{"formula": "TiWAl₆", "sg": "#12", "xc": "LAK", "density of states within about 0.2 eV of the Fermi energy [states/eV per atom]": 0.177}
{"formula": "Tl₆WO₁₂", "sg": "#148", "case": "[112̄0]–[0001] shear strain: +2.25%", "xc": "GGA-PBEsol", "threshold energy for strong absorption (10 per micrometer) [eV]": 2.048, "power reflection coefficient at 589 nm [%]": 29.63, "refractive index at 589 nm": 3.289, "imaginary part of the refractive index at 589 nm": 0.547, "refractive index at 193 nm": 1.765, "imaginary part of the refractive index at 193 nm": 0.809}
{"formula": "perovskite thallium manganese fluoride", "case": "ε_[001] = -2%, uniaxial", "xc": "HSE", "computed Eg [eV]": 4.16}
{"formula": "Fe₂Ni", "sg": "#164", "xc": "r²SCAN", "mean atomic volume [Å³/atom]": 11.6}
{"formula": "C₆H₄ClNO₂", "sg": "#1", "case": "at 2 GPa", "xc": "rVV10", "mean atomic volume [Å³/atom]": 9.9, "observed": "C6H4ClNO2 (P1) at ambient pressure: volume 11.08 Å³/atom (90 K, diffraction)"}
{"formula": "Zr₄N₃", "sg": "#12", "xc": "r²SCAN", "mean atomic volume [Å³/atom]": 13.9}
{"formula": "KIrTe₂", "sg": "#164", "xc": "GAM", "shear modulus (VRH average) [GPa]": 23.87, "Young's modulus (Voigt–Reuss–Hill average) [GPa]": 59.92, "C11 [GPa]": 95.19, "C12 [GPa]": 29.80, "C13 [GPa]": 21.29}
{"formula": "LuVNO", "sg": "P4/mmm", "xc": "LDA (VWN)", "total magnetic moment per atom [μB per atom]": 0.00}
{"formula": "InPtAu₆", "sg": "#139", "xc": "MS0", "E_form [eV per atom]": -0.11}
{"formula": "Ti₃Au", "sg": "#223", "case": "using the Zr₃Au cell parameters", "xc": "r²SCAN", "average nearest-neighbour interatomic distance [Å]": 2.836, "average distance from the Ti site to its 14 nearest neighbors [Å]": 3.202}
{"formula": "Mn5Co6Ge", "sg": "Immm", "case": "-1% uniaxial strain along [001]", "xc": "GGA-PBEsol", "density of states within about 0.4 eV of the Fermi energy [states/eV per atom]": 0.653, "electron spin polarization in an energy window around EF [%]": 76.42, "maximum local spin moment [μ_B]": 2.785, "strain energy [meV/atom]": 1.080, "axial stress under uniaxial loading (tensile positive) [GPa]": -3.125}
{"formula": "AlSe2", "sg": "Pa-3", "xc": "HSE06+D3(BJ)", "remark": "doubtful: it includes the strain energy of another functional's geometry", "E_form [eV per atom]": -0.59}